Crystal	Symmetry	System	observed	Method	Remark	Result
GeSi3	Pmn21	-1.5% biaxial strain in the (010) plane	-	GFN1-xTB (tight binding)	-	E(ε) − E(0) 5.200 meV per atom; mean in-plane stress (negative in compression) -2.485 GPa
MgSn2O4	R3m	-	-	DFT-LDA	-	V/N 13.4 Å^3/atom
ZrMoGeSi3	Amm2	-	-	SCAN	-	DOS near E_F (about ±0.2 eV) 0.371 states/eV per atom
GeTiN2	R-3m	P = 15 GPa	-	DFT (PBE)	-	V/N 10.3 Å^3/atom
ordered Ta0.75Nb0.25NO	Cm	-2% isotropic strain within the (100) plane	-	SevenNet-l3i5 (machine-learned potential)	-	E(ε) − E(0) 9.984 meV per atom; mean in-plane stress (negative in compression) -5.769 GPa
ordered Ta0.5Nb0.5P	Imm2	50% unlike-species pairs, Imm2 ordering	-	PET-OMat-S+D3(BJ) (machine-learned potential)	-	relative energy taking the Imm2 atomic ordering with 33% unlike-species pairs as zero 0.179 meV per atom
cubic SrSnO3	Pm-3m	-1% uniaxial strain along [001]	unstrained SrSnO3 (Pnma): volume = 13.07 Å³/atom (diffraction)	rev-vdW-DF2	-	V/N 13.9 Å^3/atom
ordered LiTa0.5Nb0.5O3	R-3	-	-	MACE-MPA-0 (machine-learned potential)	-	G_H 95.42 GPa; aggregate Young's modulus Y (VRH) 233.7 GPa; second-order elastic constant C11 266.2 GPa; second-order elastic constant C12 56.09 GPa; second-order elastic constant C13 94.56 GPa; second-order elastic constant C33 250.2 GPa
Mg4H2O5	P-3m1	[1-100] axis strained uniaxially by +0.5%	-	PBE+D3(BJ)	-	a 3.039 Å; lattice parameter c 11.91 Å; ρ_calc 3.133 g/cc; ⟨d_NN⟩ 1.694 Å; distance from magnesium to the closest atom in its first coordination shell 2.048 Å; longest Mg bond length in the first coordination shell 2.140 Å
3R-MoSSe	R3m	-3% biaxial strain in the (0001) plane	-	r2SCAN+D3(BJ)	-	E(ε) − E(0) 29.04 meV per atom; mean in-plane stress (negative in compression) -8.507 GPa
GePtF6	R-3m	-	-	PBE0@PBE	-	computed band gap E_g 4.29 eV
rutile SnO2	P42/mnm	-	band gap = 3.6 eV (n-type)	PBE+D3(BJ)	-	computed direct band gap 0.205 eV
InGaN2	R3m	+1% uniaxial strain along [0001]	In0.5Ga0.5N (alloy, wurtzite, P63mc): band gap = 1.75 eV (film, 295 K, optical absorption)	GW (G₀W₀@PBE)	-	computed band gap E_g 0.74 eV
CsBMo2O8	P-3m1	-	-	DFT (PBEsol)	without LO-TO splitting	maximum zone-center phonon frequency (no LO-TO splitting) 1013 cm⁻¹
ScZr3Al12	P4mm	-	-	DFT (PBE)	-	E_f -0.48 eV/atom
Cu3SbS4	I-43m	-	Cu3SbS4 (I-42m): volume = 19.55 Å³/atom (diffraction)	rSCAN	-	V/N 17.9 Å^3/atom
ordered W0.5Mo0.5SeTe	P-6m2	-0.5% isotropic strain within the (0001) plane	-	PBE+D3(BJ)	-	V/N 21.7 Å^3/atom
SrZn2As2	P-3m1	-	-	HSE06@PBE	-	computed direct band gap 0.903 eV
WNi	P4/mmm	+1.6% biaxial strain in (001), no Poisson relaxation	-	CHGNet 0.3.0 (machine-learned potential)	without LO-TO splitting	maximum zone-center phonon frequency (no LO-TO splitting) 189 cm⁻¹
B1 YS	-	-	-	DFT (PBE)	-	E_f -2.01 eV/atom
Ge2Hf3C3Sn2	R3m	-	-	DFT (r2SCAN)	doubtful: it includes the strain energy of another functional's geometry	E_f 0.12 eV/atom
AgCrTe2	R3m	+2% biaxial strain in the (0001) plane	-	r2SCAN+rVV10	-	V/N 26.4 Å^3/atom
HfZrSnSiO8	Pmmm	-	-	SevenNet-0 (machine-learned potential)	-	V/N 11.7 Å^3/atom
ordered Ga0.5Al0.5Sb	Cm	-	-	vdW-DF-cx	-	directional harmonic mean hole mass ⟨1/m_h*⟩⁻¹ 0.079 mₑ